Calculated properties

r2SCAN+rVV10 predicts that CoPt (Pm-3m) has a D(E) averaged from about 0.2 eV below to about 0.2 eV above E<sub>F</sub> of 0.774 states/eV per atom, a mean carrier speed at the Fermi energy of 4.586 10⁵ m/s, a spin polarization P close to the Fermi level of -77.44 % and a largest on-site spin moment of 2.196 Bohr magnetons. Measurements on CoPt (P4/mmm) find an ordered moment of 1.7 μB (powder, for Co, neutron diffraction).

DFT-LDA gives ZnGe2SiO5 (P3m1) a D(E) averaged from about 0.2 eV below to about 0.2 eV above E<sub>F</sub> of 0.103 states/eV per atom.

DFT (PBE) predicts that PbSnGe<sub>2</sub> (P3m1, trigonal) has a D(E) averaged from about 0.2 eV below to about 0.2 eV above E<sub>F</sub> of 0.119 states/eV per atom.

GFN1-xTB (tight binding) gives PbSi3CGe3 (R3m) a D(E) averaged from about 0.2 eV below to about 0.2 eV above E<sub>F</sub> of 0.221 states/eV per atom.

revPBE+D3(BJ) predicts that CdO (Fm-3m, cubic) has a D(E) averaged from about 0.2 eV below to about 0.2 eV above E<sub>F</sub> of 0.038 states/eV per atom.

DFT (PBEsol) predicts that Pb<sub>4</sub>C<sub>3</sub>Ge (Amm2, orthorhombic) (under biaxial strain of -3% in the (010) plane, other dimensions fixed) has a D(E) averaged from about 0.2 eV below to about 0.2 eV above E<sub>F</sub> of 0.178 states/eV per atom, an E<sub>strained</sub> − E<sub>unstrained</sub> of 21.99 meV atom⁻¹ and a mean biaxial stress (tension positive) of -5.643 GPa.

LAK gives MnLiK<sub>2</sub>F<sub>6</sub> (Fm-3m, cubic) a D(E) averaged from about 0.2 eV below to about 0.2 eV above E<sub>F</sub> of 0.440 states/eV per atom, a spin polarization P close to the Fermi level of 100 % and a largest on-site spin moment of 3.760 Bohr magnetons.

r2SCAN meta-GGA predicts that Ga<sub>2</sub>MoSc (Pmm2, orthorhombic) has a D(E) averaged from about 0.2 eV below to about 0.2 eV above E<sub>F</sub> of 0.591 states/eV per atom and a mean carrier speed at the Fermi energy of 3.400 10⁵ m/s.

DFT (PBEsol) predicts that Ga<sub>2</sub>PbTe<sub>4</sub> (I-4m2, tetragonal) (at 3 gigapascals) has a D(E) averaged from about 0.2 eV below to about 0.2 eV above E<sub>F</sub> of 0.514 states/eV per atom.

DFT (PBEsol) predicts that rutile VO2 (P42/mnm) has a D(E) averaged from about 0.2 eV below to about 0.2 eV above E<sub>F</sub> of 0.522 states/eV per atom, a spin polarization P close to the Fermi level of 93.33 % and a largest on-site spin moment of 1.047 Bohr magnetons.

RPBE predicts that ordered PdGe<sub>0.25</sub>Si<sub>0.75</sub> (Pm, monoclinic) (under biaxial strain of -3% in the (010) plane, other dimensions fixed) has a D(E) averaged from about 0.2 eV below to about 0.2 eV above E<sub>F</sub> of 0.221 states/eV per atom.

LAK gives Se (Pm-3m, cubic) a D(E) averaged from about 0.2 eV below to about 0.2 eV above E<sub>F</sub> of 0.448 states/eV per atom.

DFT (PBEsol) gives IrPtNi2Si4 (Pm) (+1.2% biaxial strain in the (100) plane) a D(E) averaged from about 0.2 eV below to about 0.2 eV above E<sub>F</sub> of 0.306 states/eV per atom, an E<sub>strained</sub> − E<sub>unstrained</sub> of 4.066 meV atom⁻¹ and a mean biaxial stress (tension positive) of 4.022 GPa.

DFT (PBE) gives Co<sub>7</sub>Mn (P4/mmm, tetragonal) a D(E) averaged from about 0.2 eV below to about 0.2 eV above E<sub>F</sub> of 1.255 states/eV per atom, a spin polarization P close to the Fermi level of -69.69 % and a largest on-site spin moment of 3.007 Bohr magnetons.

WC gives V2SnGe (Pmmm) a D(E) averaged from about 0.2 eV below to about 0.2 eV above E<sub>F</sub> of 0.830 states/eV per atom and a mean carrier speed at the Fermi energy of 3.598 10⁵ m/s.

DFT (PBEsol) predicts that PdAs2 (I4/mmm) (+2.4% biaxial strain in the (001) plane) has a D(E) averaged from about 0.2 eV below to about 0.2 eV above E<sub>F</sub> of 0.406 states/eV per atom and a mean carrier speed at the Fermi energy of 7.970 10⁵ m/s.

DFT (PBE) gives WTi4C5 (R-3m) (+1% biaxial strain in the (10-10) plane) a D(E) averaged from about 0.2 eV below to about 0.2 eV above E<sub>F</sub> of 0.244 states/eV per atom, an E<sub>strained</sub> − E<sub>unstrained</sub> of 3.652 meV atom⁻¹ and a mean biaxial stress (tension positive) of 5.735 GPa.

DFT (PBEsol) predicts that TaNb<sub>2</sub>TiC<sub>4</sub> (P2/m, monoclinic) has a D(E) averaged from about 0.2 eV below to about 0.2 eV above E<sub>F</sub> of 0.349 states/eV per atom.

DFT (PBEsol) predicts that NiAl2 (Immm) (-2.4% biaxial strain in the (001) plane) has a D(E) averaged from about 0.2 eV below to about 0.2 eV above E<sub>F</sub> of 0.283 states/eV per atom, a mean carrier speed at the Fermi energy of 7.428 10⁵ m/s, an E<sub>strained</sub> − E<sub>unstrained</sub> of 5.910 meV atom⁻¹ and a mean biaxial stress (tension positive) of -2.616 GPa.

rev-vdW-DF2 predicts that PtTiSe<sub>2</sub>Te<sub>2</sub> (P-3m1, trigonal) (at 2 gigapascals) has a D(E) averaged from about 0.2 eV below to about 0.2 eV above E<sub>F</sub> of 0.593 states/eV per atom, a spin polarization P close to the Fermi level of 38.99 % and a largest on-site spin moment of 0.276 Bohr magnetons.

vdW-DF2 predicts that HfTi4C2N3 (R3m) (+1% biaxial strain in the (0001) plane, other dimensions held) has a D(E) averaged from about 0.2 eV below to about 0.2 eV above E<sub>F</sub> of 0.312 states/eV per atom.

DFT (PBE) gives SnLiO<sub>3</sub> (P4mm, tetragonal) a D(E) averaged from about 0.2 eV below to about 0.2 eV above E<sub>F</sub> of 0.702 states/eV per atom.

DFT (PBEsol) gives NiRu<sub>6</sub>Mo<sub>3</sub> (P3m1, trigonal) (uniaxial strain ε = +1.5% along [1-100]) a D(E) averaged from about 0.2 eV below to about 0.2 eV above E<sub>F</sub> of 1.055 states/eV per atom, an E<sub>strained</sub> − E<sub>unstrained</sub> of 2.572 meV atom⁻¹ and a uniaxial stress (tension positive) of 4.358 GPa.

r2SCAN meta-GGA gives Li<sub>2</sub>AsCl (P-6m2, hexagonal) (at 6 gigapascals) (remark: doubtful) a D(E) averaged from about 0.2 eV below to about 0.2 eV above E<sub>F</sub> of 0.082 states/eV per atom.